1. zinc-blende mercury selenide: PBE+D4 volume 29.8 Å³ per atom [measured: volume = 28.07 Å³/atom (diffraction)]
2. Ca3MgS4 in Pm-3m, cubic: PBEsol bulk modulus 65 GPa
3. HfZrCSi in P4/mmm, tetragonal: PBEsol calculated band gap 0.00 eV
4. Cu4I3Cl in P-43m: PET-OMAD-S (machine-learned potential) energy of formation -0.27 eV per atom
5. AuGa in P213, on the lattice of PdGa: PBEsol (remark: doubtful) density of states within about 0.2 eV of the Fermi level 0.254 states/eV per atom
6. CaF2-type cobalt disilicide: PBEsol density of states within about 0.2 eV of the Fermi level 0.339 states/eV per atom, mean Fermi velocity 7.517 10⁵ m/s, Drude plasma energy (mean over directions) 6.447 eV, resistivity times mean free path, ρλ (mean over directions) 9.221 10⁻¹⁶ Ω m² [measured: plasma energy = 5.8 eV (optical)]
7. V2WCN2 in P3m1, trigonal: r2SCAN bulk modulus 358 GPa
8. wurtzite ZnTe in P63mc: PBEsol (remark: doubtful) mean lattice thermal conductivity at 300 K 16.31 W/(m K), lattice thermal conductivity across the c axis at 300 K 16.22 W/(m K), lattice thermal conductivity along the c axis at 300 K 16.50 W/(m K), mean lattice thermal conductivity at 300 K with a single isotope of each element 16.93 W/(m K) [measured: ZnTe (F-43m): thermal conductivity = 18 W/(m K) (300 K); ZnTe (cubic, F-43m): thermal conductivity = 0.18 W/(cm K) (300 K)]
9. c-boron nitride, -1.5% biaxial strain parallel to (001): PBEsol energy relative to the unstrained cell 7.566 meV/atom, mean in-plane stress, positive in tension -14.10 GPa
10. ordered Sc0.5In0.5N in P4/mmm, tetragonal, P = 12 GPa: PBEsol (remark: doubtful) mean electron mass 0.30 electron masses
11. B2 NiAl in Pm-3m: PBEsol density of states within about 0.4 eV of the Fermi level 0.418 states/eV per atom
12. GaAlN2 in P4/mmm, +2.4% biaxial strain in the (001) plane, other dimensions held: PBEsol mean distance to the nearest neighbour 2.071 Å, shortest distance from Ga to its first shell of neighbours 2.071 Å, longest distance from Ga to its first shell of neighbours 2.119 Å